lanthanum gallium oxide La3Ga5O12 (space group Ia-3d, #230) by DFT (r2SCAN) → modulus of elasticity in shear 76 GPa, Young's modulus (Y) 197 GPa
Ag2TiSe3 (space group C2/m) by DFT (r2SCAN) → r2SCAN high-frequency relative permittivity 13.42
gadolinium bismuth aluminum oxide Gd11BiAl20O48 (space group F222, #22), (100) surface by DFT (r2SCAN) → specific surface energy 1.62 J/m²
Sc4SeS2 (space group R-3m), (10-17) surface by DFT (r2SCAN) (remark: on (10−17), next to Sc) → DFT-r2SCAN energy of side-by-side H2 dissociation products -2.28 eV
Dy3GaO6 (space group Cmc21) by r2SCAN, with faces that a learned potential relaxed and DFT didn't → E_f (5 nm NP, from slabs relaxed by MLIP, not DFT) -3.335 eV/atom
PrCuGa2 intermetallic (space group Cmcm, #63) by DFT (r2SCAN) → ΔEf -0.60 eV/atom
W5Mo4 intermetallic (space group I4/mmm, #139), (110) surface by RPBE → DFT (RPBE) adsorption energy for O* -1.56 eV, DFT (RPBE) adsorption energy for C* 1.18 eV, DFT-RPBE ΔΔE_ads(C − O) 2.738 eV
La4SeBr5 (space group C2/m, #12) by DFT (r2SCAN) → D_calc 5.13 g/cm^3, energy above the lowest-energy combination of other phases 14 meV/atom, cohesive energy of the solid 4.50 eV/atom, N(EF) 0.25 per eV per atom
Sb(N3)3 (space group P-1), (1-11) surface by r2SCAN+rVV10 → specific surface energy 0.24 J/m²
Ba8Sr7CaBi8In8O48 (space group P1, #1) by B3LYP → ΔEf -2.00 eV/atom
magnesium cadmium oxide Mg2CdO3 (space group P-3m1, #164) by hybrid DFT (HSE06) → computed band-gap energy 3.65 eV
melilite-type Ca2ZnSi2O7 by DFT (r2SCAN) → εs 10.8 [experiment: static permittivity 11 (polycrystal, microwave measurement)]
strontium hafnium sulfide Sr2HfS4 (space group Pbam, #55), (201) surface by DFT (r2SCAN) → VBM depth below vacuum 4.84 eV
SrAg2In5 intermetallic (space group Immm, #71), (010) surface, slab: large by DFT (r2SCAN) → *OH adsorption energy ΔE from r2SCAN -1.51 eV, *OOH adsorption energy ΔE from r2SCAN 1.82 eV, r2SCAN adsorption energy difference (OH minus OOH) -3.334 eV
ZnSnP4O12 (space group P2_1/c, #14), without spin polarization by DFT (r2SCAN) → volume 13.2 Å^3/atom
scandium telluride ScTe2 (space group Immm, #71) by r2SCAN+rVV10 → modulus of elasticity in shear 28 GPa, Young's modulus (Y) 73 GPa
yttrium tungsten oxide Y2WO6 (space group P2_12_12_1, #19) by DFT (r2SCAN) → Wulff shape elongation 1.181, Wulff shape flatness 1.02, surface area fraction of the dominant form on the equilibrium crystal shape 80 %, weighted surface energy γ̄ (Wulff shape) 0.95 J/m², E_form (5 nm NP) -3.192 eV/atom
holmium osmium oxide Ho6OsO12 (space group R-3, #148), (0001) surface by r2SCAN+rVV10 (remark: 4f levels left out) → depth of the conduction band minimum below the vacuum level in semilocal DFT 4.80 eV, depth of the valence band maximum below the vacuum level in semilocal DFT 4.99 eV
VB3 (space group C2/m), dilute Sc solute by DFT (r2SCAN) → ΔH_sol(Sc on V site) -0.37 eV, heat of solution of scandium on the vanadium sublattice at the solubility limit 2.61 eV, volume change per Sc atom substituting for V 6.6 Å3
Zn3(AsO4)2 (space group P2_1/c, #14) by DFT (r2SCAN) → ΔEf -1.52 eV/atom
CsTe2O6 (01-12) surface (space group R-3m, #166) by DFT (r2SCAN) → specific surface energy 0.67 J/m²
Ti3Rh5 intermetallic (space group Pbam, #55) by the RPA on formation and cohesion (on r2SCAN's orbitals) → cohesive energy E_coh from ACFDT-RPA 6.03 eV/atom
yttrium niobium boride YNb15B16 (space group Cmm2, #35) by DFT (r2SCAN) → volume 11.7 Å^3/atom
La7Ir3 intermetallic (space group P6_3mc, #186) by DFT (r2SCAN) → volume 29.6 Å^3/atom
Ti3SiN2 (space group P6_3/mmc, #194), aluminum interstitial defect (Al_{i}) by DFT (r2SCAN) → voltage on addition of one Al atom -0.77 V, volume occupied by a single inserted Al atom 15.0 Å3, total magnetic moment of the cell with one extra Al atom relative to the pristine cell 0.00 Bohr magnetons
Ba2Pd2Ge (space group Fdd2) by r2SCAN+rVV10 → net magnetic moment μ 0.00 Bohr magnetons per atom
Ti3IrN (space group Imma), (121) surface by DFT (r2SCAN) → workfunction 2.85 eV
zirconium selenide ZrSe (space group P4/nmm, #129) by DFT (r2SCAN) → volume 20.9 Å^3/atom
ZnSnAsP (space group Cc, #9) by r2SCAN+rVV10 → volume 23.6 Å^3/atom
copper indium tin sulfide CuInSnS4 (space group I-4, #82) by hybrid DFT (HSE06) → computed smallest direct band-gap energy Eg,dir 1.80 eV [experiment: CuInSnS4 (I-4): band gap 1.4 eV (nanostructure, UV-vis absorption)]
trirutile NiTa2O6 (111) surface by r2SCAN+U → specific surface energy 1.36 J/m²
Mg14HgFeSi8O32 (space group P-1, #2) by r2SCANh → ΔEf -2.93 eV/atom